First-principles data

WC-type molybdenum phosphide, pressure: 4 GPa
functional: DFT-PBEsol
electron-phonon resistivity at 300 K: 9.6 micro-ohm cm

Pt (Fm-3m)
functional: DFT-PBEsol
electron-phonon resistivity at 300 K: 8.3 micro-ohm cm
measured: resistivity = 10.5 μΩ cm (bulk)

AlB2-type TiB2 (P6/mmm), -1% biaxial strain in the (0001) plane
functional: DFT-PBEsol
electron-phonon resistivity at 300 K: 5.8 micro-ohm cm
measured: unstrained TiB2 (P6/mmm): resistivity = 7.4 μΩ cm (polycrystal, 99% dense, 298 K, four-point ac impedance)

intermetallic NbZn₂ (Fd3̄m), fixed ZrZn₂ cell
functional: DFT-r2SCAN
electron-phonon resistivity at 300 K: 36.4 micro-ohm cm

intermetallic NiCuAl (P3m1)
functional: DFT-PBEsol
electron-phonon resistivity at 300 K: 7.8 micro-ohm cm

iridium oxide (IrO₂) (P4₂/mnm), pressure: 3 GPa
functional: DFT-PBEsol
electron-phonon resistivity at 300 K: 7.7 micro-ohm cm
measured: IrO2 (rutile, P42/mnm) at ambient pressure: resistivity = 49 μΩ cm (300 K)

potassium (K) (Im3̄m), -2% axial strain in the [110] direction
functional: DFT-r2SCAN
electron-phonon resistivity at 300 K: 3.6 micro-ohm cm
measured: unstrained K (bcc, Im-3m): resistivity = 7.2 μΩ cm (293.15 K)

AlB2-type NbB2 (P6/mmm), at 2 GPa
functional: DFT-r2SCAN
electron-phonon resistivity at 300 K: 9.4 micro-ohm cm
measured: NbB2 (P6/mmm) at ambient pressure: resistivity = 12 μΩ cm (293 K)

zirconium hafnium carbide Zr₂HfC₃ (P3̄m1), fixed Zr₂TiC₃ cell
functional: DFT-PBEsol
electron-phonon resistivity at 300 K: 11.5 micro-ohm cm

Heusler TiRu₂Al (Fm3̄m)
functional: DFT-r2SCAN
electron-phonon resistivity at 300 K: 23.8 micro-ohm cm

rocksalt lanthanum monosulfide
functional: DFT-r2SCAN
electron-phonon resistivity at 300 K: 18.2 micro-ohm cm
measured: resistivity = 30 μΩ cm (NaCl type)

hexagonal close-packed osmium, -1.6% biaxial strain parallel to (0001)
functional: DFT-PBEsol
electron-phonon resistivity at 300 K: 6.1 micro-ohm cm
measured: unstrained Os (hexagonal, P63/mmc): resistivity = 9.5 μΩ cm (298 K)

tantalum molybdenum nitride TaMoN₂ (Pmm2)
functional: DFT-PBEsol
electron-phonon resistivity at 300 K: 20.4 micro-ohm cm

L12 ScGa3 (Pm-3m)
functional: DFT-PBEsol
electron-phonon resistivity at 300 K: 12.2 micro-ohm cm

NaCl-type lanthanum monoselenide
functional: DFT-r2SCAN
electron-phonon resistivity at 300 K: 23.6 micro-ohm cm
measured: resistivity = 50 μΩ cm (NaCl type)

CoNiSi2 (P4/mmm)
functional: DFT-PBEsol
electron-phonon resistivity at 300 K: 34.5 micro-ohm cm

Ti₂CGe MAX phase (P6₃/mmc), +1.5% axial strain in the [0001] direction
functional: DFT-PBEsol
electron-phonon resistivity at 300 K: 15.7 micro-ohm cm
measured: unstrained Ti2CGe (211 MAX phase, P63/mmc): resistivity = 30 μΩ cm (300 K)

TaWTiRu (F-43m)
functional: DFT-PBEsol
electron-phonon resistivity at 300 K: 9.3 micro-ohm cm

CsCl-type MgLa, +2% axial strain in the [001] direction
functional: DFT-r2SCAN
electron-phonon resistivity at 300 K: 61.7 micro-ohm cm

TaNbMo (I4mm)
functional: DFT-r2SCAN
electron-phonon resistivity at 300 K: 11.3 micro-ohm cm

AlB2-type ZrB2 (P6/mmm), +0.8% uniaxial strain along [11-20]
functional: DFT-PBEsol
electron-phonon resistivity at 300 K: 4.9 micro-ohm cm
measured: unstrained ZrB2 (C32, P6/mmm): resistivity = 9 μΩ cm (293 K)

CaF2-type PtGa₂
functional: DFT-r2SCAN
electron-phonon resistivity at 300 K: 10.9 micro-ohm cm
measured: resistivity = 19.05 μΩ cm (single crystal, 293 K, four-probe)

intermetallic AgAl₃ (I4/mmm)
functional: DFT-r2SCAN
electron-phonon resistivity at 300 K: 5.9 micro-ohm cm

intermetallic TiNbAl₂ (I4̄m2)
functional: DFT-PBEsol
electron-phonon resistivity at 300 K: 29.9 micro-ohm cm

HfTi₂CN₂ (P3m1)
functional: DFT-PBEsol
electron-phonon resistivity at 300 K: 20.9 micro-ohm cm

B2 RuZr (Pm3̄m)
functional: DFT-r2SCAN
electron-phonon resistivity at 300 K: 6.3 micro-ohm cm

TiNbCN (R3m)
functional: DFT-PBEsol
electron-phonon resistivity at 300 K: 17.7 micro-ohm cm

TaNb2 (Fd-3m)
functional: DFT-r2SCAN
electron-phonon resistivity at 300 K: 30.0 micro-ohm cm

intermetallic PdCuSn₂ (P3̄m1)
functional: DFT-PBEsol
electron-phonon resistivity at 300 K: 8.5 micro-ohm cm

zirconium ruthenium carbide Zr₂RuC (P6₃/mmc)
functional: DFT-PBEsol
electron-phonon resistivity at 300 K: 63.4 micro-ohm cm

HfZrCO (P3m1), fixed HfZrCN cell
functional: DFT-PBEsol
electron-phonon resistivity at 300 K: 40.6 micro-ohm cm

Pd (Fm-3m), at 15 GPa
functional: DFT-r2SCAN
electron-phonon resistivity at 300 K: 7.2 micro-ohm cm
measured: Pd (Fm-3m) at ambient pressure: resistivity = 10.8 μΩ cm (bulk value)